Calculated properties

Ga1 S1 Sb3 Te5 (R3m, No. 160), at 2 GPa | rVV10 | average volume per atom: 29.5 A^3/atom
beta-platinum diiodide | PET-OMat-S (machine-learned potential) | average volume per atom: 39.7 A^3/atom
anti-CdCl2-type diyttrium carbide, (0001) in-plane biaxial strain of +0.8% | optB88-vdW | average volume per atom: 23.0 A^3/atom [experiment: unstrained Y2C (R-3m): volume 22.71 Å³/atom (diffraction)]
Cu1 Ir1 Mg4 (I422, No. 97), at 7.5 GPa | DFT-PBEsol | average volume per atom: 16.4 A^3/atom